Ca7Ge3N2 (C2/m) was studied in r²SCAN, where its modulus of elasticity in shear equals 34 GPa and its E equals 85 GPa.
the Li-Ru-In compound LiRuIn2 (Fm-3m) was studied in GGA-PBEsol, where its modulus of elasticity in shear equals 46 GPa and its E equals 122 GPa.
zirconium oxide (Zr3O) (P6_322) was studied in r²SCAN, where its modulus of elasticity in shear equals 62 GPa and its E equals 162 GPa.
Within r²SCAN, CdAlON (Pmc2_1) is found to have a modulus of elasticity in shear of 49 GPa and an E of 131 GPa.
Within r²SCAN, Sc2Au (Pnma) is found to have a modulus of elasticity in shear of 36 GPa and an E of 95 GPa.
ullmannite-type PdSbS (P2_13) was studied in GGA-PBEsol, where its modulus of elasticity in shear equals 38 GPa and its E equals 103 GPa.
Within r²SCAN, Hf3SiO8 (P-43m) is found to have a modulus of elasticity in shear of 99 GPa and an E of 263 GPa.
lithium palladium antimonide (LiPd8Sb2) (Immm) was studied in r²SCAN, where its modulus of elasticity in shear equals 40 GPa and its E equals 109 GPa.
Within r²SCAN, Ti8ON7 (Fm-3m) is found to have a modulus of elasticity in shear of 187 GPa and an E of 459 GPa.
Within r2SCAN+rVV10, layered monoclinic germanium disulfide is found to have a modulus of elasticity in shear of 11 GPa and an E of 27 GPa. When GeS2 (amorphous) is measured, the shear modulus is 8.9 GPa and the Young's modulus is 20 GPa.
ordered InSb0.5P0.5 (P-4m2) was studied in r2SCAN+rVV10, where its modulus of elasticity in shear equals 27 GPa and its E equals 69 GPa.
Within r²SCAN, Al4GeO8 (C2/m) is found to have a modulus of elasticity in shear of 109 GPa and an E of 276 GPa.
LiPN2 (I-42d) was studied in r²SCAN, where its modulus of elasticity in shear equals 107 GPa and its E equals 258 GPa.
Sc2ZrN2 (Immm) was studied in r²SCAN, where its modulus of elasticity in shear equals 108 GPa and its E equals 266 GPa.
Within r²SCAN, cubic cadmium peroxide is found to have a modulus of elasticity in shear of 39 GPa and an E of 107 GPa.
the Ba-Zn-Bi compound BaZnBi2 (I4/mmm) was studied in r2SCAN+rVV10, where its modulus of elasticity in shear equals 23 GPa and its E equals 57 GPa.
Mn6Ni16Si7 G-phase was studied in r²SCAN, where its modulus of elasticity in shear equals 93 GPa and its E equals 238 GPa. Experiment gives it a Young's modulus of 220 GPa (polycrystal, Berkovich nanoindentation).
Within r²SCAN, ordered Mg0.125Zn0.875Se (F-43m) is found to have a modulus of elasticity in shear of 28 GPa and an E of 72 GPa.
Within r²SCAN, α-cristobalite germanium dioxide (P4_12_12) is found to have a modulus of elasticity in shear of 26 GPa and an E of 54 GPa. Experimentally, GeO2 (amorphous, vitreous) has a Young's modulus of 45 GPa (77 K). Experimentally, GeO2 (rutile structure, P42/mnm) has a shear modulus of 150.8 GPa (298 K, isotropic average).
actinium copper germanide (Ac3Cu2Ge4) (C2/m) was studied in r²SCAN, where its modulus of elasticity in shear equals 51 GPa and its E equals 124 GPa.
strontium ruthenium oxide (Sr3Ru2O9) (P-1) was studied in r²SCAN, where its modulus of elasticity in shear equals 30 GPa and its E equals 77 GPa.
barium trimolybdate (P2_1/c) was studied in r2SCAN+U, where its modulus of elasticity in shear equals 31 GPa and its E equals 78 GPa.
lanthanum rhodate (Pnma) (spin-unpolarized) was studied in r²SCAN, where its modulus of elasticity in shear equals 63.5 GPa and its E equals 171 GPa.
Hf5Ge2Sb2 (Cmce) was studied in r²SCAN, where its modulus of elasticity in shear equals 48 GPa and its E equals 128 GPa.